{"formula": "portlandite slaked lime", "xc": "RPBE", "elastic stiffness coefficient c33 [GPa]": 4.2, "elastic stiffness coefficient c44 [GPa]": 3.8, "elastic stiffness coefficient c66 [GPa]": 28.3, "measured": "C33 35.4 GPa (single crystal, Brillouin scattering), C44 11.4 GPa (single crystal, Brillouin scattering), C66 31.55 GPa (portlandite)"}
{"formula": "rock-salt lead(II) telluride", "sg": "Fm-3m", "xc": "HSE", "elastic stiffness coefficient c33 [GPa]": 116, "elastic stiffness coefficient c44 [GPa]": 15.8, "elastic stiffness coefficient c66 [GPa]": 15.8, "measured": "C44 13.22 GPa (rock salt, 300 K)"}
{"formula": "GGG (gadolinium gallium garnet)", "xc": "BLYP", "elastic stiffness coefficient c33 [GPa]": 232, "elastic stiffness coefficient c44 [GPa]": 79.2, "elastic stiffness coefficient c66 [GPa]": 79.2, "measured": "C44 90.4 GPa (garnet, single crystal, 293 K)"}
{"formula": "orthorhombic samarium orthoaluminate", "xc": "HSE06+D3", "elastic stiffness coefficient c33 [GPa]": 426, "elastic stiffness coefficient c44 [GPa]": 158, "elastic stiffness coefficient c66 [GPa]": 155}
{"formula": "B2 nickel titanium", "xc": "OFR2", "elastic stiffness coefficient c33 [GPa]": 204, "elastic stiffness coefficient c44 [GPa]": 49.7, "elastic stiffness coefficient c66 [GPa]": 49.7, "measured": "C44 40 GPa (B2)"}
{"formula": "hexagonal La2O3", "sg": "P-3m1", "xc": "r²SCAN0", "elastic stiffness coefficient c33 [GPa]": 140, "elastic stiffness coefficient c44 [GPa]": 68.3, "elastic stiffness coefficient c66 [GPa]": 46.2}
{"formula": "RhSb3", "sg": "Im-3", "xc": "rVV10", "elastic stiffness coefficient c33 [GPa]": 160, "elastic stiffness coefficient c44 [GPa]": 42.4, "elastic stiffness coefficient c66 [GPa]": 42.4}
{"formula": "CsCl-type YMg", "xc": "GGA-PBE", "elastic stiffness coefficient c33 [GPa]": 52.7, "elastic stiffness coefficient c44 [GPa]": 38.0, "elastic stiffness coefficient c66 [GPa]": 38.0, "measured": "C44 39 GPa"}
{"formula": "NbRh3", "sg": "Pm-3m", "xc": "r²SCANh", "elastic stiffness coefficient c33 [GPa]": 457, "elastic stiffness coefficient c44 [GPa]": 202, "elastic stiffness coefficient c66 [GPa]": 202}
{"formula": "A15 V3Ge", "xc": "vdW-DF3-opt2", "elastic stiffness coefficient c33 [GPa]": 247, "elastic stiffness coefficient c44 [GPa]": 49.1, "elastic stiffness coefficient c66 [GPa]": 49.1, "measured": "C44 69.55 GPa (A15, single crystal, 298 K)"}
{"formula": "CeCoIn5", "sg": "P4/mmm", "xc": "RPBE", "elastic stiffness coefficient c33 [GPa]": 108, "elastic stiffness coefficient c44 [GPa]": 32.4, "elastic stiffness coefficient c66 [GPa]": 41.3}
{"formula": "orthorhombic chromium arsenide", "xc": "HSE", "elastic stiffness coefficient c33 [GPa]": 144, "elastic stiffness coefficient c44 [GPa]": 96.7, "elastic stiffness coefficient c66 [GPa]": 53.3}